When ReNi2 (space group Cmcm) is calculated with HSE06, the computed bandgap energy is 0.00 eV.
We ran MGGAC on Li2BaTiO4 (space group I-42m) (remark: doubtful) and found that its CBM effective mass is 2.27 m_e.
We ran PET-OMAD-S (machine-learned potential) on Ag2CuAsTe4 (space group I-4) (-1% biaxial strain in the (110) plane) and found that its E(ε) − E(0) is 1.336 meV/atom and its average in-plane stress (tensile positive) is -0.735 GPa.
When Mg2Cd2SSe3 (space group P3m1) (+2% biaxial strain in the (11-20) plane) is calculated with r²SCAN, the E(ε) − E(0) is 5.073 meV/atom and the average in-plane stress (tensile positive) is 1.546 GPa.
We ran r²SCAN on Si3As4 (space group Fd-3m) and found that its mean atomic volume is 19.8 Å^3/atom.
When SrPb2SiCl2 (space group C2/m) is calculated with HSE06 (remark: doubtful: the cell and its end members may not have kept one structure), the mixing energy relative to Sr3SiCl2 and Pb3SiCl2 in the Immm structure is -175.0 meV/atom.
When Al2BP2As (space group P3m1) (-1.5% biaxial strain in (10-10), no Poisson relaxation) is calculated with evGW0@r2SCAN, the computed minimum vertical band gap is 2.353 eV.
When SrRhSi6 (space group P4/mmm) (on the lattice of SrRhAl6) is calculated with WC (remark: doubtful: a control may not isolate what it is meant to, or may not be quite as described), the electronic DOS in a window of about ±0.2 eV centered on the Fermi energy is 0.332 states/eV per atom.
We ran HISS on Ba3CaZn4Ge4 (space group C2/m) and found that its computed bandgap energy is 0.00 eV.
We ran r²SCAN on Dy4Ni4BiSb3 (space group P-43m) and found that its mean atomic volume is 21.5 Å^3/atom.
We ran r²SCAN on Li2BaCaSb2 (space group P-3m1) and found that its unit-cell parameter a is 4.841 angstrom, its lattice parameter c is 8.285 angstrom, its mass per unit volume is 4.294 g cm⁻³ and its ⟨dNN⟩ is 3.011 angstrom.
We ran r²SCAN on SnAgGe (space group F-43m) (lattice fixed to that of SnPtGe) and found that its computed bandgap energy is 0.00 eV.
We ran PET-OMat-S (machine-learned potential) on rock-salt ScS (under uniaxial strain of +1.2% in the [110] direction) and found that its E(ε) − E(0) is 0.607 meV/atom and its σ_uniaxial (tensile > 0) is 0.900 GPa.
When Sr2Ca2Zn2BiAs3 (space group Cm) is calculated with HISS, the computed bandgap energy is 1.21 eV.
In the lab, TaAl3 (I4/mmm) shows a volume of 15.75 Å³/atom (293 K, diffraction). We ran OFR2 on L12 TaAl3 and found that its mean atomic volume is 15.5 Å^3/atom.
When Mg2ScSn (space group P4/mmm) ((001) in-plane biaxial strain of -1.2%) is calculated with r²SCAN (remark: without LO-TO splitting), the highest phonon wavenumber at q = 0 (without LO–TO splitting) is 281 cm^-1.
We ran PBEsol on Ba3CaTe4 (space group Cmmm) ((001) in-plane biaxial strain of -1%) and found that its computed bandgap energy is 1.32 eV.
We ran PBEsol on RhAgCu4 (space group F-43m) and found that its frequency of the lowest Γ-point optical mode (negative values denote imaginary frequencies) is 66.79 cm^-1, its electron-phonon mass enhancement parameter λ is 0.238 and its 300 K electron mean free path is 13.17 nm.
We ran r²SCAN on ZrScRh10 (space group C2/m) (-2.25% uniaxial strain along [100]) and found that its frequency of the lowest Γ-point optical mode (negative values denote imaginary frequencies) is 87.84 cm^-1.
We ran PBEsol on TaRhNi2 (space group I4/mmm) and found that its Fermi velocity averaged over the Fermi surface is 2.232 10⁵ m/s, its Hill shear modulus is 112.7 GPa, its isotropic Young's modulus in the Voigt–Reuss–Hill (VRH) scheme is 295.1 GPa, its C11 is 361.0 GPa, its C12 is 234.2 GPa and its C13 is 193.5 GPa.
When AuCu2PS4 (space group I-42m) is calculated with LDA, the mh* (harmonic average over directions) is 0.772 m_e.
When HfCu3Se3S (space group R3m) is calculated with r²SCAN, the mass per unit volume is 5.867 g cm⁻³, the ⟨dNN⟩ is 2.409 angstrom, the unit-cell parameter a is 7.993 angstrom, the lattice parameter c is 9.793 angstrom, the average distance from S to its 4 nearest neighbors is 2.359 angstrom and the average distance from Se to its 4 nearest neighbors is 2.501 angstrom.
We ran PET-OMAD-S (machine-learned potential) on NbZr5C6 (space group P-3m1) and found that its C44 is 177.4 GPa, its Poisson's ratio (Hill) is 0.229, its longitudinal wave speed cL in a polycrystal is 7.899 km/s, its speed of sound (shear waves, polycrystal) is 4.684 km/s and its θD^el is 667.4 K.
As measured, PbHfO3 (perovskite, Pbam) has a band gap of 3.4 eV (optical measurement). When PbHfO3 (space group C2/m) is calculated with HSE06, the computed bandgap energy is 3.20 eV.